| Crystal | Symmetry | experimental value | Functional | Computed energy band gap [eV] |
|---|---|---|---|---|
| wurtz-stannite Li₂CdSnS₄ | - | band gap = 3.26 eV (powder, diffuse reflectance) | DFT-HSE06 | 3.07 |
| BaAu₂Te₂ | Pnma, orthorhombic | - | DFT-HSE06 | 0.85 |